DFT results

[DFT-PBEsol] MoP₂ in Cmc2₁: calculated band-gap energy = 0.0 eV; vs experimental value: band gap 0 eV (orthorhombic Cmc21, metallic, no gap)
[vdW-DF-cx] AuCuGe₂ in P3̄m1, +2% biaxial strain in the (10-10) plane, other dimensions held: calculated band-gap energy = 0.0 eV
[HSE06@PBE] GeSi₂ in C2/m, +1.5% uniaxial strain along [100]: calculated band-gap energy = 0.9 eV
[hybrid DFT (HSE06)] PbCdSeTe in R3m, at 3 GPa: calculated band-gap energy = 0.3 eV